Simulation summary

Compound & Space group & Method & Volume per atom [Å^3/atom] & experimental value \\
\hline
Cu1 La1 O1 S1 & P4/nmm & r2SCAN+D3 & 16.6 & volume = 17.00 Å³/atom (diffraction) \\